Calculated properties

Ti3GaGe2Sb2Te [P-4m2, no. 115] / r²SCAN / net spin moment 0.00 Bohr magnetons per atom
Sr2MgAlB3O9 [P63/m] / r²SCAN / shear modulus μ 70 GPa / elastic modulus 179 GPa
moganite (SiO2) [C2/c, no. 15] / HSE / theoretical band gap 7.90 eV; vs lab value: SiO2 (quartz, P3121): band gap = 9.0 eV (approximate)
CuScS2 [P-3m1, no. 164] / r2SCAN+rVV10 / volume 18.4 Å3/atom; vs lab value: CuScS2 (P3m1): volume = 18.40 Å³/atom (diffraction)
ZrGeO3 [R-3, no. 148] / r²SCAN / density 4.27 g/cm³ / energy relative to the most stable decomposition products 255 meV atom⁻¹ / atomisation energy per atom 6.17 eV atom⁻¹
LaAsS [Pnma], temperature: 300 / r2SCAN+rVV10 / largest eigenvalue of κ_lat (r2SCAN, phonon BTE, T = 300 K) 6.41 W/mK / isotopically pure average lattice thermal conductivity at room temperature (r2SCAN, BTE) 5.16 W/mK / proportion of heat-carrying phonon scattering due to four-phonon interactions in an r2SCAN BTE calculation at room temperature 4.9 % / r2SCAN BTE mean free path Λ_50 at 50% thermal conductivity accumulation at room temperature 27.2 nm / phononic thermal conductivity κ_ph parallel to the crystallographic a axis at room temperature from the BTE at the r2SCAN level 5.59 W/mK / b-axis lattice thermal conductivity at room temperature from the Boltzmann transport equation with r2SCAN 6.41 W/mK
Co8PoO4(SO4)7 [Cmm2, no. 35] / r2SCAN+U / heat of formation -1.44 eV atom⁻¹
Rb2Zn3S4 [Ibam, no. 72] / r2SCAN+rVV10 / net spin moment 0.00 Bohr magnetons per atom
BaSc2Se4 [Cmcm] / r²SCAN / heat of formation -2.09 eV atom⁻¹
K8Ba7SnNb8S32 [Pm, no. 6] / HSEsol / volume 28.2 Å3/atom
Na3VO4 [Imma] / r²SCAN / volume 15.2 Å3/atom
UMnPt6 [P4/mmm, no. 123] / r²SCAN / density 18.52 g/cm³ / energy relative to the most stable decomposition products 8 meV atom⁻¹ / atomisation energy per atom 6.04 eV atom⁻¹ / DOS at the Fermi level 0.86 per eV per atom
PbHf4Zr3O16 [P1, no. 1], start: r²SCAN, carriers: electrons / G0W0@r2SCAN, with spin-orbit coupling where it matters, averaged at 300 K / ⟨m_e*⟩ (G₀W₀) 6.01 m_e
CsSc2W6Si6N18 [C2/m] / r²SCAN / volume 12.5 Å3/atom
ScRh3Au2 [P-3m1, no. 164] / r²SCAN / shear modulus μ 54 GPa / elastic modulus 147 GPa
LiMg4S4Cl [I4/mmm, no. 139] / r2SCAN+rVV10 / heat of formation -1.77 eV atom⁻¹
Zr(TeO3)2 [P21/c, no. 14] / r²SCAN / volume 17.3 Å3/atom
CsKBiS2 [Pc, no. 7] / r2SCAN+rVV10 / heat of formation -1.00 eV atom⁻¹
ordered Rb0.5K0.5AlTaO3F3 [Imm2, no. 44] / r²SCAN / net spin moment 0.00 Bohr magnetons per atom
Ni6Nb2Mo2O17 [R32, no. 155] / r2SCAN+U+rVV10 (remark: the magnetic order is undecided) / net spin moment 0.15 Bohr magnetons per atom
Ca7Cu8ZnO16 [P4mm], (101) surface / r²SCAN (remark: perhaps lowered by a distortion) / surface energy σ 1.04 J m⁻²
LiZnSiPN4 [I-4], (103) surface / r²SCAN (remark: may be polar) / surface energy σ 2.54 J m⁻²
Ag3Ga2Te5 [Imm2] / r²SCAN / bulk modulus K 46 GPa
TiCr4As3S [C2/m, no. 12] / GGA-PBEsol / net spin moment 0.00 Bohr magnetons per atom